DFT results

Task: estimate the PBE result for wurtzite GaAs.
Answer: a-axis lattice constant 4.067 Å, c 6.699 Å, volumetric mass density 5.007 g/cm^3, mean distance to the closest neighbouring atom 2.495 Å and shortest interatomic distance involving Ga 2.495 Å
When it is measured, a = 3.989, c = 6.564 Å (powder). When GaAs (zincblende, F-43m) is measured, the density is 5.31 g/cm³ (300 K).

Q: What does rSCAN give for ordered Sr2Mo0.5W0.5CrO6 (space group I4/mmm, No. 139) (remark: not the ground state; doubtful)?
A: The near-Fermi-level density of states (DOS, window half-width ≈ 0.4 eV) is 0.183 states/eV per atom, the spin polarisation of the electronic states near the Fermi level is -53.51 % and the maximum local spin moment is 2.680 Bohr magnetons.

Q: What does PET-MAD-S 1.6 (machine-learned potential) give for NbSiC2 (space group Pm) (remark: without LO-TO splitting)?
A: The highest-frequency Γ mode without LO–TO splitting is 815 1/cm.

Q: What does r2SCAN give for Sc2GaAlN4 (space group P4/mmm)?
A: The calculated band gap Eg is 0.85 eV.

Q: What does PBEsol give for α-Si3N4 (space group P31c) (-1% biaxial strain in the (0001) plane)?
A: The a-axis lattice constant is 7.696 Å, the c is 5.668 Å, the volumetric mass density is 3.205 g/cm^3, the mean distance to the closest neighbouring atom is 1.726 Å, the distance from silicon to the closest atom in its first coordination shell is 1.721 Å and the longest Si–neighbour distance in the first coordination sphere is 1.748 Å.
When unstrained Si3N4 (hexagonal, P31c) is measured, a = 7.748, c = 5.618 Å (298 K, hexagonal form with the longer c axis). When unstrained Si3N4 (α, P31c) is measured, the density is 3.2 g/cm³ (ceramic, hot pressed).

Q: What does PBEsol give for CuAlTe2 (space group P3m1, No. 156)?
A: The lowest ω_opt(Γ) (< 0 if imaginary) is 33.53 1/cm.

Task: estimate the PBEsol result for CsCl-type LuMg.
Answer: near-Fermi-level density of states (DOS, window half-width ≈ 0.2 eV) 1.115 states/eV per atom and average band velocity magnitude at EF 3.936 10⁵ m/s

Q: What does PBEsol give for ZrTe (space group P-6m2, No. 187) (remark: doubtful)?
A: The near-Fermi-level density of states (DOS, window half-width ≈ 0.2 eV) is 0.145 states/eV per atom.

Q: What does LDA give for ordered Sn0.5Si0.5O2 (space group C2, No. 5)?
A: The effective mass of electrons is 0.60 m0.

Q: What does PBEsol give for RuCoNiSi6 (space group Imm2, No. 44)?
A: The near-Fermi-level density of states (DOS, window half-width ≈ 0.2 eV) is 0.356 states/eV per atom.

Task: estimate the LDA (VWN) result for CrNi3 (space group R-3m, No. 166) (-2.4% isotropic strain within the (0001) plane).
Answer: near-Fermi-level density of states (DOS, window half-width ≈ 0.2 eV) 1.701 states/eV per atom, average band velocity magnitude at EF 2.236 10⁵ m/s and maximum local spin moment 0.000 Bohr magnetons

Q: What does PBEsol give for ordered Sn0.5Ge0.5O2 (space group P2_1/c, No. 14) (+1% isotropic strain within the (001) plane)?
A: The a-axis lattice constant is 5.529 Å, the unit-cell edge length b is 4.683 Å, the c is 5.465 Å, the volumetric mass density is 6.489 g/cm^3, the mean distance to the closest neighbouring atom is 1.920 Å and the distance from germanium to the closest atom in its first coordination shell is 1.879 Å.

Q: What does PBE+D3(BJ) give for SnPtS4 (space group P2/m, No. 10)?
A: The cell volume per atom is 20.1 Å^3/atom.

Task: estimate the LDA result for B6N5P (space group Cm, No. 8).
Answer: calculated band gap Eg 1.34 eV

Task: estimate the SevenNet-l3i5 (machine-learned potential) result for Hf2Zr2CN2 (space group R3m, No. 160).
Answer: second-order elastic constant C44 70.38 GPa, ν (Hill average) 0.313, polycrystalline longitudinal sound velocity 5.746 km/s, polycrystalline transverse sound velocity 2.996 km/s and θD from the mean sound velocity 413.2 K

Task: estimate the mBJ result for MgCdWGeO6 (space group R3, No. 146).
Answer: effective mass of electrons 1.88 m0

Q: What does PET-OMat-S (machine-learned potential) give for PdCoNi6 (space group R-3m, No. 166)?
A: The second-order elastic constant C11 is 311.5 GPa, the second-order elastic constant C12 is 152.0 GPa, the second-order elastic constant C13 is 106.9 GPa, the second-order elastic constant C33 is 351.8 GPa and the second-order elastic constant C44 is 10.00 GPa.

Q: What does PBE give for ordered MgSn0.5Si0.5N2 (space group I-4, No. 82) (-0.75% strain applied along the [100] axis)?
A: The cell volume per atom is 12.6 Å^3/atom.

Task: estimate the GFN1-xTB (tight binding) result for ZrMo2SnS8 (space group P2, No. 3) (remark: doubtful: it relaxed to a cell whose proportions differ from the given one's by over 8%).
Answer: cell volume per atom 19.2 Å^3/atom

Task: estimate the PBEsol result for CoAg (space group P-6m2, No. 187) (-1.2% strain applied along the [1-100] axis).
Answer: a-axis lattice constant 2.649 Å, c 4.479 Å, volumetric mass density 10.08 g/cm^3, mean distance to the closest neighbouring atom 2.649 Å, distance from silver to the closest atom in its first coordination shell 2.649 Å and longest Ag–neighbour distance in the first coordination sphere 2.723 Å

Task: estimate the PBE result for Mn6InSb (space group P-6m2, No. 187) (non-spin-polarized).
Answer: near-Fermi-level density of states (DOS, window half-width ≈ 0.2 eV) 2.534 states/eV per atom and ΔE vs. FM start 263.9 meV per Mn atom

Q: What does SevenNet-l3i5 (machine-learned potential) give for YNbO4 (space group P2_1/c, No. 14)?
A: The cell volume per atom is 13.6 Å^3/atom.
As measured, YNbO4 (C2/c) has a volume of 12.22 Å³/atom (diffraction).

Q: What does LAK give for Ba2TiPbO6 (space group Amm2, No. 38)?
A: The effective mass of electrons is 0.45 m0.

Q: What does PBEsol give for TaRuO4 (space group Pmmm, No. 47)?
A: The near-Fermi-level density of states (DOS, window half-width ≈ 0.4 eV) is 0.587 states/eV per atom.

Q: What does LDA give for AlB3N4 (space group Imm2, No. 44) (external pressure of 3 GPa)?
A: The effective mass of electrons is 0.51 m0.

Task: estimate the PBE result for V11CrB8 (space group P2/m, No. 10).
Answer: a-axis lattice constant 5.708 Å, unit-cell edge length b 3.011 Å, c 11.42 Å and lattice angle β of the conventional cell 90.00 deg

Q: What does LDA give for AlBN2 (space group P3m1) (-3% biaxial strain in the (0001) plane)?
A: The calculated band gap Eg is 3.60 eV.

Task: estimate the PBEsol result for Sr2SnTiO6 (space group Fm-3m, No. 225).
Answer: calculated band gap Eg 3.16 eV

Q: What does HSE06@PBE give for AgAl5Se8 (space group F-43m, No. 216) (-4.5% biaxial strain in (001), no Poisson relaxation)?
A: The calculated minimum direct band gap is 1.690 eV.

Q: What does PBEsol give for ScTlS2 (space group P6_3/mmc, No. 194) (-2% isotropic strain within the (10-10) plane)?
A: The lowest ω_opt(Γ) (< 0 if imaginary) is 38.72 1/cm.

Q: What does HSE06 give for ferroelectric CsH2PO4 (-2.4% isotropic strain within the (001) plane)?
A: The calculated minimum direct band gap is 7.343 eV.

Q: What does PBE give for KLaZr2O6 (space group Pmm2) (on the lattice of KLaTi2O6) (remark: without LO-TO splitting)?
A: The highest-frequency Γ mode without LO–TO splitting is 935 1/cm.